Relaxed structures from a DFT study of Ca on Al's site in AlSb (F-43m)

They can include metastable forms and reference structures, such as a clean host or a free molecule. Learned potentials proposed many of the starting structures, and made any amorphous part.

A periodic cell (Al26CaSb27, charge -1), relaxed in HSE06 with forces of up to 0.17 eV/Å left:
54
Lattice="9.2372 0 -9.2372 0 9.2372 -9.2372 9.2372 9.2372 0" pbc="T T T"
Al 12.295 12.303 -18.46
Al 15.348 15.352 -18.457
Sb 13.82 13.822 -16.952
Sb 10.823 10.846 -16.887
Sb 16.755 16.761 -16.771
Al 12.294 9.268 -15.417
Al 9.252 12.305 -15.414
Al 15.382 12.314 -15.396
Al 12.314 15.38 -15.397
Al 18.45 15.367 -15.371
Al 15.369 18.453 -15.371
Sb 10.767 7.703 -13.872
Sb 7.694 10.778 -13.868
Sb 13.827 10.764 -13.884
Sb 10.759 13.825 -13.888
Sb 16.939 13.842 -13.852
Sb 13.853 16.936 -13.858
Al 15.359 9.264 -12.351
Al 9.255 15.355 -12.359
Al 12.303 6.17 -12.314
Al 9.235 9.239 -12.322
Al 6.163 12.311 -12.311
Al 12.315 12.314 -12.329
Al 18.451 12.327 -12.332
Al 15.394 15.384 -12.318
Al 12.34 18.453 -12.342
Sb 10.938 16.766 -10.952
Sb 16.779 10.925 -10.93
Sb 10.77 4.615 -10.783
Sb 7.696 7.7 -10.778
Sb 13.86 7.701 -10.778
Sb 4.607 10.778 -10.78
Sb 10.777 10.779 -10.776
Sb 13.858 13.844 -10.773
Sb 7.698 13.866 -10.776
Al 15.378 12.33 -9.259
Al 12.341 15.368 -9.261
Al 9.236 6.156 -9.238
Al 6.152 9.239 -9.239
Al 12.325 9.241 -9.232
Al 9.241 12.325 -9.234
Sb 7.691 4.617 -7.703
Sb 4.603 7.703 -7.706
Sb 10.778 7.701 -7.696
Sb 7.699 10.78 -7.697
Sb 13.865 10.783 -7.69
Sb 10.78 13.87 -7.695
Al 3.083 3.086 -6.153
Al 6.16 6.171 -6.169
Al 9.242 9.241 -6.149
Sb 4.625 4.633 -4.611
Sb 7.696 7.703 -4.612
Sb 10.783 10.783 -4.609
Ca 9.132 9.088 -0.099

A periodic cell (Al26CaSb27, net moment 1 μB), relaxed in HSE06:
54
Lattice="9.2372 0 -9.2372 0 9.2372 -9.2372 9.2372 9.2372 0" pbc="T T T"
Al 12.232 12.257 -18.437
Sb 10.685 10.652 -17.033
Sb 13.78 13.792 -16.931
Sb 16.523 16.726 -16.52
Al 9.27 12.243 -15.481
Al 12.287 9.306 -15.423
Al 15.379 12.328 -15.375
Al 9.193 6.153 -15.266
Sb 13.855 10.763 -13.856
Sb 10.776 13.781 -13.936
Sb 13.852 16.936 -13.85
Sb 10.773 7.748 -13.838
Sb 7.711 10.866 -13.802
Sb 16.934 13.793 -13.775
Al 6.176 6.161 -12.291
Al 12.293 6.195 -12.289
Al 9.229 9.271 -12.293
Al 15.423 9.307 -12.285
Al 12.332 12.324 -12.331
Al 18.439 12.257 -12.229
Sb 11.231 16.676 -11.228
Sb 10.772 4.615 -10.77
Sb 7.708 7.715 -10.762
Sb 13.842 7.749 -10.769
Sb 10.77 10.829 -10.767
Sb 4.673 10.872 -10.753
Sb 13.939 13.779 -10.773
Sb 17.03 10.656 -10.683
Sb 7.734 13.994 -10.736
Al 3.217 6.14 -9.268
Al 15.484 12.246 -9.263
Ca 9.254 17.63 -9.268
Al 9.239 6.151 -9.231
Al 15.27 6.15 -9.193
Al 6.18 9.271 -9.24
Al 12.298 9.272 -9.225
Al 9.238 12.377 -9.233
Sb 7.703 4.611 -7.697
Sb 4.639 7.746 -7.695
Sb 10.768 7.718 -7.702
Sb 7.706 10.831 -7.698
Sb 13.805 10.868 -7.708
Sb 10.739 13.998 -7.731
Al 3.053 3.21 -6.18
Al 6.184 6.189 -6.174
Al 12.296 6.159 -6.173
Al 9.247 9.272 -6.171
Al 6.056 0.192 -6.053
Sb 10.761 10.871 -4.664
Sb 4.617 4.7 -4.614
Sb 7.703 7.748 -4.628
Al 3.18 0.203 -3.171
Al 9.273 6.137 -3.211
Al 6.184 3.209 -3.052

A periodic cell (Al26CaSb27, charge +1), relaxed in DD-RSH-CAM:
54
Lattice="9.2372 0 -9.2372 0 9.2372 -9.2372 9.2372 9.2372 0" pbc="T T T"
Al 12.181 12.173 -18.45
Sb 10.594 10.499 -17.126
Sb 13.76 13.728 -16.963
Sb 16.352 16.789 -16.361
Al 12.268 9.312 -15.452
Al 9.267 12.167 -15.537
Al 15.37 12.311 -15.376
Al 9.145 6.209 -15.213
Sb 10.754 13.726 -13.964
Sb 13.855 10.734 -13.865
Sb 13.85 16.789 -13.864
Sb 10.781 7.771 -13.824
Sb 16.952 13.732 -13.767
Sb 7.718 10.916 -13.742
Al 12.339 12.31 -12.352
Al 6.226 6.095 -12.254
Al 12.275 6.188 -12.279
Al 9.232 9.275 -12.275
Al 15.44 9.31 -12.278
Al 18.443 12.178 -12.197
Sb 11.36 16.784 -11.372
Sb 10.769 4.572 -10.777
Sb 7.722 7.702 -10.76
Sb 13.821 7.767 -10.783
Sb 4.742 10.919 -10.753
Sb 10.76 10.862 -10.766
Sb 13.95 13.729 -10.769
Sb 7.78 14.126 -10.702
Sb 17.107 10.513 -10.612
Al 3.268 6.206 -9.335
Al 15.522 12.179 -9.276
Ca 9.224 17.267 -9.262
Al 9.236 6.107 -9.244
Al 15.211 6.199 -9.156
Al 6.21 9.274 -9.244
Al 12.27 9.274 -9.238
Al 9.242 12.427 -9.239
Sb 10.695 14.141 -7.785
Sb 7.705 4.569 -7.711
Sb 10.752 7.702 -7.73
Sb 4.658 7.769 -7.7
Sb 7.72 10.861 -7.717
Sb 13.731 10.924 -7.728
Al 3.019 3.331 -6.222
Al 12.245 6.089 -6.238
Al 6.204 6.188 -6.206
Al 9.246 9.272 -6.208
Al 5.968 0.37 -5.98
Sb 7.7 7.766 -4.658
Sb 10.758 10.919 -4.745
Sb 4.621 4.746 -4.624
Al 3.267 0.372 -3.266
Al 9.328 6.196 -3.272
Al 6.216 3.322 -3.026

A periodic cell (Al26CaSb27, net moment 1 μB), relaxed in DD-RSH-CAM:
54
Lattice="9.2372 0 -9.2372 0 9.2372 -9.2372 9.2372 9.2372 0" pbc="T T T"
Al 12.212 12.234 -18.442
Sb 10.646 10.61 -17.076
Sb 13.766 13.779 -16.946
Sb 16.492 16.7 -16.494
Al 9.279 12.232 -15.507
Al 12.275 9.316 -15.445
Al 15.374 12.33 -15.383
Al 9.198 6.152 -15.262
Sb 10.772 13.78 -13.954
Sb 13.85 10.759 -13.867
Sb 13.851 16.948 -13.866
Sb 10.781 7.753 -13.846
Sb 7.718 10.877 -13.811
Sb 16.933 13.786 -13.778
Al 6.173 6.169 -12.306
Al 12.29 6.191 -12.293
Al 9.23 9.274 -12.304
Al 15.428 9.319 -12.289
Al 12.333 12.33 -12.345
Al 18.436 12.246 -12.23
Sb 11.232 16.693 -11.23
Sb 10.769 4.608 -10.775
Sb 7.708 7.72 -10.774
Sb 13.843 7.752 -10.783
Sb 10.772 10.834 -10.779
Sb 4.675 10.878 -10.759
Sb 13.941 13.784 -10.785
Sb 17.047 10.638 -10.67
Sb 7.739 14.006 -10.741
Al 3.221 6.149 -9.278
Al 15.489 12.246 -9.28
Ca 9.212 17.559 -9.276
Al 15.258 6.147 -9.201
Al 9.237 6.152 -9.243
Al 6.18 9.273 -9.248
Al 12.298 9.275 -9.237
Al 9.241 12.38 -9.241
Sb 7.708 4.607 -7.71
Sb 10.766 7.722 -7.715
Sb 4.638 7.752 -7.698
Sb 7.705 10.835 -7.707
Sb 13.802 10.88 -7.724
Sb 10.738 14.009 -7.741
Al 3.054 3.22 -6.189
Al 6.191 6.191 -6.189
Al 12.297 6.163 -6.185
Al 9.246 9.274 -6.18
Al 6.057 0.212 -6.065
Sb 10.76 10.878 -4.676
Sb 4.621 4.708 -4.623
Sb 7.7 7.752 -4.634
Al 3.182 0.213 -3.183
Al 9.282 6.146 -3.222
Al 6.186 3.217 -3.059

A periodic cell (Al26CaSb27, charge -1), relaxed in DD-RSH-CAM:
54
Lattice="9.2372 0 -9.2372 0 9.2372 -9.2372 9.2372 9.2372 0" pbc="T T T"
Al 12.279 12.286 -18.454
Al 15.341 15.346 -18.451
Sb 13.807 13.812 -16.955
Sb 10.772 10.799 -16.938
Sb 16.74 16.74 -16.744
Al 12.277 9.277 -15.435
Al 9.258 12.288 -15.43
Al 15.381 12.316 -15.395
Al 12.317 15.38 -15.394
Al 18.461 15.364 -15.359
Al 15.371 18.461 -15.363
Sb 10.774 7.71 -13.87
Sb 7.698 10.785 -13.864
Sb 13.816 10.763 -13.896
Sb 10.754 13.816 -13.901
Sb 13.858 16.941 -13.854
Sb 16.943 13.842 -13.849
Al 15.352 9.268 -12.358
Al 9.262 15.351 -12.365
Al 12.308 6.176 -12.309
Al 9.236 9.241 -12.322
Al 6.17 12.318 -12.304
Al 12.316 12.316 -12.332
Al 18.46 12.333 -12.331
Al 15.398 15.385 -12.315
Al 12.348 18.461 -12.341
Sb 10.963 16.75 -10.963
Sb 16.763 10.947 -10.946
Sb 10.775 4.619 -10.78
Sb 7.699 7.708 -10.775
Sb 13.865 7.708 -10.771
Sb 4.61 10.785 -10.776
Sb 10.779 10.78 -10.777
Sb 13.861 13.844 -10.771
Sb 7.706 13.873 -10.767
Al 15.379 12.337 -9.25
Al 12.353 15.366 -9.251
Al 9.236 6.157 -9.238
Al 6.152 9.241 -9.238
Al 12.325 9.246 -9.226
Al 9.246 12.323 -9.229
Sb 7.695 4.621 -7.697
Sb 4.606 7.709 -7.699
Sb 10.779 7.699 -7.695
Sb 7.697 10.781 -7.696
Sb 13.868 10.789 -7.685
Sb 10.784 13.874 -7.692
Al 6.166 6.177 -6.163
Al 3.089 3.092 -6.148
Al 9.248 9.246 -6.15
Sb 4.631 4.64 -4.605
Sb 7.704 7.711 -4.608
Sb 10.789 10.789 -4.606
Ca 9.082 9.039 -0.144

A periodic cell (Al26CaSb27, net moment 1 μB), relaxed in DD-RSH-CAM:
54
Lattice="9.2372 0 -9.2372 0 9.2372 -9.2372 9.2372 9.2372 0" pbc="T T T"
Al 12.23 12.255 -18.436
Sb 10.677 10.646 -17.041
Sb 13.779 13.792 -16.932
Sb 16.517 16.723 -16.514
Al 9.271 12.241 -15.483
Al 12.285 9.309 -15.426
Al 15.378 12.329 -15.375
Al 9.194 6.154 -15.265
Sb 13.855 10.762 -13.855
Sb 10.775 13.781 -13.937
Sb 13.852 16.94 -13.85
Sb 10.775 7.75 -13.838
Sb 7.713 10.868 -13.801
Sb 16.934 13.793 -13.775
Al 6.174 6.162 -12.292
Al 12.293 6.195 -12.289
Al 9.229 9.27 -12.293
Al 15.425 9.31 -12.282
Al 12.332 12.325 -12.331
Al 18.438 12.255 -12.227
Sb 11.238 16.672 -11.234
Sb 10.772 4.615 -10.77
Sb 7.708 7.714 -10.762
Sb 13.843 7.75 -10.771
Sb 10.771 10.83 -10.767
Sb 4.674 10.874 -10.751
Sb 13.939 13.779 -10.772
Sb 17.038 10.649 -10.675
Sb 7.735 13.995 -10.734
Al 3.217 6.141 -9.267
Al 15.486 12.244 -9.264
Ca 9.255 17.612 -9.269
Al 9.238 6.15 -9.231
Al 15.27 6.152 -9.194
Al 6.18 9.271 -9.239
Al 12.298 9.271 -9.226
Al 9.238 12.377 -9.233
Sb 7.703 4.61 -7.697
Sb 4.638 7.748 -7.693
Sb 10.768 7.717 -7.702
Sb 7.705 10.831 -7.698
Sb 13.803 10.87 -7.71
Sb 10.737 13.999 -7.732
Al 3.052 3.212 -6.181
Al 6.184 6.189 -6.174
Al 12.297 6.161 -6.171
Al 9.247 9.271 -6.171
Al 6.054 0.197 -6.052
Sb 10.759 10.873 -4.665
Sb 4.617 4.7 -4.614
Sb 7.702 7.75 -4.628
Al 3.182 0.207 -3.173
Al 9.272 6.138 -3.211
Al 6.185 3.21 -3.051

A periodic cell (Al26CaSb27, charge -1), relaxed in r2SCAN+rVV10 with forces of up to 0.16 eV/Å left:
54
Lattice="9.2372 0 -9.2372 0 9.2372 -9.2372 9.2372 9.2372 0" pbc="T T T"
Al 12.295 12.303 -18.46
Al 15.348 15.352 -18.457
Sb 13.82 13.822 -16.952
Sb 10.823 10.846 -16.887
Sb 16.755 16.761 -16.771
Al 12.294 9.268 -15.417
Al 9.252 12.305 -15.414
Al 15.382 12.314 -15.396
Al 12.314 15.38 -15.397
Al 18.45 15.367 -15.371
Al 15.369 18.453 -15.371
Sb 10.767 7.703 -13.872
Sb 7.694 10.778 -13.868
Sb 13.827 10.764 -13.884
Sb 10.759 13.825 -13.888
Sb 16.939 13.842 -13.852
Sb 13.853 16.936 -13.858
Al 15.359 9.264 -12.351
Al 9.255 15.355 -12.359
Al 12.303 6.17 -12.314
Al 9.235 9.239 -12.322
Al 6.163 12.311 -12.311
Al 12.315 12.314 -12.329
Al 18.451 12.327 -12.332
Al 15.394 15.384 -12.318
Al 12.34 18.453 -12.342
Sb 10.938 16.766 -10.952
Sb 16.779 10.925 -10.93
Sb 10.77 4.615 -10.783
Sb 7.696 7.7 -10.778
Sb 13.86 7.701 -10.778
Sb 4.607 10.778 -10.78
Sb 10.777 10.779 -10.776
Sb 13.858 13.844 -10.773
Sb 7.698 13.866 -10.776
Al 15.378 12.33 -9.259
Al 12.341 15.368 -9.261
Al 9.236 6.156 -9.238
Al 6.152 9.239 -9.239
Al 12.325 9.241 -9.232
Al 9.241 12.325 -9.234
Sb 7.691 4.617 -7.703
Sb 4.603 7.703 -7.706
Sb 10.778 7.701 -7.696
Sb 7.699 10.78 -7.697
Sb 13.865 10.783 -7.69
Sb 10.78 13.87 -7.695
Al 3.083 3.086 -6.153
Al 6.16 6.171 -6.169
Al 9.242 9.241 -6.149
Sb 4.625 4.633 -4.611
Sb 7.696 7.703 -4.612
Sb 10.783 10.783 -4.609
Ca 9.132 9.088 -0.099

A periodic cell (Al26CaSb27, charge -1), relaxed in r2SCAN+rVV10:
54
Lattice="9.2372 0 -9.2372 0 9.2372 -9.2372 9.2372 9.2372 0" pbc="T T T"
Al 12.279 12.286 -18.454
Al 15.341 15.346 -18.451
Sb 13.807 13.812 -16.955
Sb 10.772 10.799 -16.938
Sb 16.74 16.74 -16.744
Al 12.277 9.277 -15.435
Al 9.258 12.288 -15.43
Al 15.381 12.316 -15.395
Al 12.317 15.38 -15.394
Al 18.461 15.364 -15.359
Al 15.371 18.461 -15.363
Sb 10.774 7.71 -13.87
Sb 7.698 10.785 -13.864
Sb 13.816 10.763 -13.896
Sb 10.754 13.816 -13.901
Sb 13.858 16.941 -13.854
Sb 16.943 13.842 -13.849
Al 15.352 9.268 -12.358
Al 9.262 15.351 -12.365
Al 12.308 6.176 -12.309
Al 9.236 9.241 -12.322
Al 6.17 12.318 -12.304
Al 12.316 12.316 -12.332
Al 18.46 12.333 -12.331
Al 15.398 15.385 -12.315
Al 12.348 18.461 -12.341
Sb 10.963 16.75 -10.963
Sb 16.763 10.947 -10.946
Sb 10.775 4.619 -10.78
Sb 7.699 7.708 -10.775
Sb 13.865 7.708 -10.771
Sb 4.61 10.785 -10.776
Sb 10.779 10.78 -10.777
Sb 13.861 13.844 -10.771
Sb 7.706 13.873 -10.767
Al 15.379 12.337 -9.25
Al 12.353 15.366 -9.251
Al 9.236 6.157 -9.238
Al 6.152 9.241 -9.238
Al 12.325 9.246 -9.226
Al 9.246 12.323 -9.229
Sb 7.695 4.621 -7.697
Sb 4.606 7.709 -7.699
Sb 10.779 7.699 -7.695
Sb 7.697 10.781 -7.696
Sb 13.868 10.789 -7.685
Sb 10.784 13.874 -7.692
Al 6.166 6.177 -6.163
Al 3.089 3.092 -6.148
Al 9.248 9.246 -6.15
Sb 4.631 4.64 -4.605
Sb 7.704 7.711 -4.608
Sb 10.789 10.789 -4.606
Ca 9.082 9.039 -0.144
